Computed values

With SCAN, we obtain for NbZrSi2O8 [I-4m2] an electronic density of states near the Fermi level (within about 0.4 eV) of 0.218 states/eV per atom. Calculations on TaW3S8 [No. 25] (-2% (010) biaxial strain) with GFN1-xTB (tight binding) yield an electronic density of states near the Fermi level (within about 0.4 eV) of 0.358 states/eV per atom, an E_strain of 9.978 meV/atom and a mean in-plane stress (negative in compression) of -4.953 GPa. With r²SCAN, we obtain for Ni3C [Pnma] (+2.4% uniaxial strain along [001]) an electronic density of states near the Fermi level (within about 0.4 eV) of 0.657 states/eV per atom, an E_strain of 3.442 meV/atom and a uniaxial stress (tension positive) of 5.184 GPa. Calculations on ZrTi3Si8 [No. 38] (+1.5% [100] uniaxial strain, lateral dimensions fixed) with PBEsol (remark: doubtful: the average over energy may be far from the value at the Fermi level itself, and can even change the other way) yield an electronic density of states near the Fermi level (within about 0.4 eV) of 0.289 states/eV per atom. With PBEsol, we obtain for Cr2WMoN4 [P3m1] (+2.4% biaxial strain in the (0001) plane) an electronic density of states near the Fermi level (within about 0.4 eV) of 0.641 states/eV per atom. Calculations on La5Sb3 [No. 193] with r2SCAN+D3(BJ) (remark: doubtful) yield an electronic density of states near the Fermi level (within about 0.4 eV) of 0.930 states/eV per atom. With PBEsol, we obtain for Zr6CN5 [No. 10] (uniaxial strain ε = +1.2% along [100]) an electronic density of states near the Fermi level (within about 0.4 eV) of 0.302 states/eV per atom, an E_strain of 1.916 meV/atom and a uniaxial stress (tension positive) of 4.540 GPa. With PBEsol, we obtain for Sb4Al2N3As3 [No. 156] an electronic density of states near the Fermi level (within about 0.4 eV) of 0.380 states/eV per atom. With PBE, we obtain for Ni5AuZn6 [No. 47] an electronic density of states near the Fermi level (within about 0.4 eV) of 0.373 states/eV per atom. With PBE+D3(BJ), we obtain for TaW2SnSe8 [Pmm2] an electronic density of states near the Fermi level (within about 0.4 eV) of 0.434 states/eV per atom. Calculations on WMoB4 [No. 164] (+1.2% (0001) biaxial strain) with PBE yield an electronic density of states near the Fermi level (within about 0.4 eV) of 0.284 states/eV per atom. Calculations on Nb3Pt2Al7 [No. 69] with r2SCAN+rVV10 yield an electronic density of states near the Fermi level (within about 0.4 eV) of 0.661 states/eV per atom. Calculations on Ti8C5 [R-3m] with PBEsol (remark: doubtful: the average over energy may be far from the value at the Fermi level itself, and can even change the other way) yield an electronic density of states near the Fermi level (within about 0.4 eV) of 0.490 states/eV per atom. With PBE, we obtain for ScFe6Ge6 [No. 191] (collinear AFM, moments changing sign from one (0001) plane to the next) an electronic density of states near the Fermi level (within about 0.4 eV) of 0.747 states/eV per atom, a maximum spin magnetic moment on a single atom of 1.836 μ_B and an E − E_FM (reference started ferromagnetic) of -22.34 meV per Fe atom. Experiment gives ScFe6Ge6 (P6/mmm) an ordered moment of 1.52 μB (for Fe, 2 K, powder neutron diffraction). With BLYP, we obtain for Sn4C9Si3 [No. 156] ((0001) in-plane biaxial strain of +2.4%, no out-of-plane cell relaxation) an electronic density of states near the Fermi level (within about 0.4 eV) of 0.155 states/eV per atom. Calculations on NbMo3Se8 [No. 44] with rev-vdW-DF2 (remark: doubtful) yield an electronic density of states near the Fermi level (within about 0.4 eV) of 0.288 states/eV per atom. With PBE, we obtain for Zn3Sb2 [P42/nmc] an electronic density of states near the Fermi level (within about 0.4 eV) of 0.137 states/eV per atom. Calculations on WMoGe2Si2 [No. 8] (+2% (001) biaxial strain) with r²SCAN yield an electronic density of states near the Fermi level (within about 0.4 eV) of 0.160 states/eV per atom, an E_strain of 17.28 meV/atom and a mean in-plane stress (negative in compression) of 9.323 GPa. With PBEsol, we obtain for Fe8Co5Ni3 [P2/m] (+0.8% biaxial strain in the (001) plane) an electronic density of states near the Fermi level (within about 0.4 eV) of 0.940 states/eV per atom, a spin polarization ratio near the Fermi energy of -66.91 % and a maximum spin magnetic moment on a single atom of 2.754 μ_B. Calculations on HfTaNbC3 [No. 164] (ordered P-3m1 structure with 0% unlike-atom pairs) with PBE yield an electronic density of states near the Fermi level (within about 0.4 eV) of 0.284 states/eV per atom and an energy difference ΔE with respect to the P3m1 ordered configuration of 9.471 meV/atom. Calculations on Y166 [No. 191] (uniaxial strain ε = +2.4% along [0001]) with WC yield an electronic density of states near the Fermi level (within about 0.4 eV) of 0.609 states/eV per atom, a spin polarization ratio near the Fermi energy of -17.34 % and a maximum spin magnetic moment on a single atom of 2.430 μ_B. As measured, unstrained YMn6Sn6 (P6/mmm) has an ordered moment of 1.95 μB (single crystal, for Mn, 1.5 K, single-crystal neutron diffraction). Calculations on Al4HfZrC5 [No. 160] (+1.5% (0001) biaxial strain) with r²SCAN yield an electronic density of states near the Fermi level (within about 0.4 eV) of 0.143 states/eV per atom, an E_strain of 7.810 meV/atom and a mean in-plane stress (negative in compression) of 6.941 GPa. Calculations on CdGeAs2 [Amm2] (+2% biaxial strain in the (001) plane) with r²SCAN yield an electronic density of states near the Fermi level (within about 0.4 eV) of 0.277 states/eV per atom. With PBEsol, we obtain for Al13Os4 [No. 12] ([001]–[010] shear strain: +1.2%) an electronic density of states near the Fermi level (within about 0.4 eV) of 0.249 states/eV per atom, an E_strain of 0.640 meV/atom and a σ_shear of 1.126 GPa. With LDA, we obtain for Co2SSe [No. 21] (lattice fixed to that of Fe2SSe) an electronic density of states near the Fermi level (within about 0.4 eV) of 1.198 states/eV per atom and a maximum spin magnetic moment on a single atom of 1.041 μ_B. With optB88-vdW, we obtain for NbTa2ReS8 [No. 156] an electronic density of states near the Fermi level (within about 0.4 eV) of 0.639 states/eV per atom. With SCAN, we obtain for Co3Ni2Si10 [No. 12] (uniaxial strain ε = -1.5% along [010]) an electronic density of states near the Fermi level (within about 0.4 eV) of 0.204 states/eV per atom. Calculations on TaNbMo2C2 [P3m1] (P3m1 order with 40% unlike pairs) with AM05 yield an electronic density of states near the Fermi level (within about 0.4 eV) of 0.363 states/eV per atom. Calculations on TaWMo2Se8 [P-6m2] with optB88-vdW yield an electronic density of states near the Fermi level (within about 0.4 eV) of 0.207 states/eV per atom. With PBEsol, we obtain for Ta2W3MoN6 [No. 38] (uniaxial strain ε = +4.5% along [010]) an electronic density of states near the Fermi level (within about 0.4 eV) of 0.483 states/eV per atom. With PBEsol, we obtain for cubic cobalt diselenide (+2% [111] uniaxial strain, lateral dimensions fixed) an electronic density of states near the Fermi level (within about 0.4 eV) of 0.731 states/eV per atom, an E_strain of 4.144 meV/atom and a uniaxial stress (tension positive) of 4.166 GPa. Calculations on ZrTi6N7 [No. 166] (uniaxial strain ε = +1.5% along [1-100]) with PBE yield an electronic density of states near the Fermi level (within about 0.4 eV) of 0.423 states/eV per atom, an E_strain of 2.654 meV/atom and a uniaxial stress (tension positive) of 5.867 GPa.